Simulation summary

Crystal	Symmetry	System	Method	Remark	Result	experimental value
HfTiRuPtSb2	Cc	+1.6% uniaxial strain along [010]	optB88-vdW	-	calculated E$_{g}$^dir 0.968 eV	-
BaSr2V2O8	R3m	-	revTPSS	-	heat of formation -2.8 eV/atom	-
In4GaSb5	Imm2	-2.4% biaxial strain in the (001) plane	DFT-LDA	-	calculated electronic band gap 0.0 eV	unstrained Ga0.2In0.8Sb (alloy, F-43m): band gap 0.23 eV (polycrystal, 300 K, electrical and optical)
hexagonal LuTaP$_{2}$ (lutetium tantalum phosphide)	P6$_{3}$/mmc	-	mBEEF	-	calculated electronic band gap 0.0 eV	-
cubic Sc-Ru-Ni-In compound ScRuNiIn	F$\bar{4}$3m	-	BLYP	-	single-crystal elastic constant C44 56.14 GPa; ν (Hill average) 0.336; longitudinal wave speed c$_{L}$ in a polycrystal 4.798 km s⁻¹; polycrystalline transverse sound velocity 2.384 km s⁻¹; Debye temperature from elastic wave velocities 310.3 K	-
Heusler TiPd2Sn	Fm-3m	-	r2SCAN meta-GGA	-	lowest Γ-point phonon frequency excluding acoustic modes (imaginary reported as negative) 88.03 cm^-1	-
B20 nickel monosilicide	-	-1% biaxial strain in the (001) plane	r2SCAN meta-GGA	-	volume per atom 11 Å3/atom	unstrained NiSi (Pnma): volume 12.15 Å³/atom (diffraction)
orthorhombic Li-Ca-Mg-Au compound LiCa$_{2}$Mg$_{3}$Au$_{6}$	Cmmm	-	SCAN	doubtful: it includes the strain energy of another functional's geometry	energy relative to the composition-weighted average of CaMgAu$_{2}$ and LiMgAu$_{2}$ in their P4/mmm forms 18.49 meV atom⁻¹	-
orthorhombic Hf$_{2}$TaNbC$_{4}$ (hafnium tantalum niobium carbide)	Cmmm	-	r2SCAN meta-GGA	-	lattice constant a 6.446 Å; lattice parameter b 9.080 Å; lattice parameter c 3.217 Å; calculated density 11.97 g/cc; avg. NN distance r$_{NN}$ 2.265 Å	-
In3AlAs2P2	P3m1	-	HSE06 hybrid DFT	-	calculated electronic band gap 1.3 eV	-
trigonal Sc$_{2}$AlN$_{3}$ (scandium aluminum nitride)	P$\bar{3}$m1	-1% biaxial strain in the (0001) plane	HSE06 hybrid DFT	-	calculated E$_{g}$^dir 2.987 eV	-
rhombohedral Zn$_{3}$MoO$_{6}$ (zinc molybdenum oxide)	R3	+2% biaxial strain in the (0001) plane	DFT (PBEsol)	-	calculated electronic band gap 1.9 eV	-
trigonal TaCrSiC$_{3}$	P3m1	-	r2SCAN meta-GGA	-	volume per atom 12 Å3/atom	-
rhombohedral In$_{4}$AlN$_{5}$ (indium aluminum nitride)	R3m	-3% uniaxial strain along [1-100]	PET-OMat-S (machine-learned potential)	-	volume per atom 15 Å3/atom	-
cubic strontium hexafluorogermanate	Fm$\bar{3}$m	-	DFT (PBEsol)	without LO-TO splitting	ω$_{max}$(Γ) 637 cm^-1	-
AgNi3N	Pm-3m, No. 221	-1.5% biaxial strain in the (001) plane	DFT (PBEsol)	-	near-Fermi-level density of states (DOS, window half-width ≈ 0.2 eV) 1.021 states/eV per atom; highest spin moment of any atom 0.000 μB; energy difference ΔE with respect to the unstrained lattice 5.859 meV atom⁻¹; average of the two in-plane principal stresses (tension taken as positive) -6.109 GPa	-
rhombohedral Mg-Sc-Cu compound Mg$_{2}$Sc$_{2}$Cu$_{3}$	R$\bar{3}$m	-	DFT (PBEsol)	-	lowest Γ-point phonon frequency excluding acoustic modes (imaginary reported as negative) 88.15 cm^-1; ab-plane electron-phonon resistivity at 300 K 34.70 μΩ cm; c-axis ρ$_{e}$-ph at 300 K 22.96 μΩ cm; EPC constant λ 0.334; electronic mean free path at T = 300 K 5.686 nm	-
orthorhombic Ta-V-Mn compound TaVMn	Imma	-	DFT-LDA	doubtful: it includes the strain energy of another functional's geometry	heat of formation -0.2 eV/atom	-
monoclinic BaCuSi$_{2}$P$_{3}$	P2$_{1}$/m	-	MACE-MPA-0 (machine-learned potential)	-	volume per atom 22 Å3/atom	-
tetragonal LiCuH (lithium copper hydride)	P4/mmm	-	RPA@r2SCAN	-	heat of formation 0.1 eV/atom	-
trigonal Hf$_{3}$PtS$_{3}$Se$_{5}$	P3m1	-2% biaxial strain in the (0001) plane	rVV10	-	volume per atom 23 Å3/atom	-
hexagonal Mg$_{3}$BeO$_{4}$ (magnesium beryllium oxide)	P6$_{3}$mc	-	CAM-B3LYP	-	calculated electronic band gap 8.8 eV	-
orthorhombic Sc$_{2}$TiN (scandium titanium nitride)	Immm	-	HSE03	-	calculated electronic band gap 0.0 eV	-
Ba2PSbO6	Fm-3m	-	GAM	-	B$_{0}$ 130 GPa	-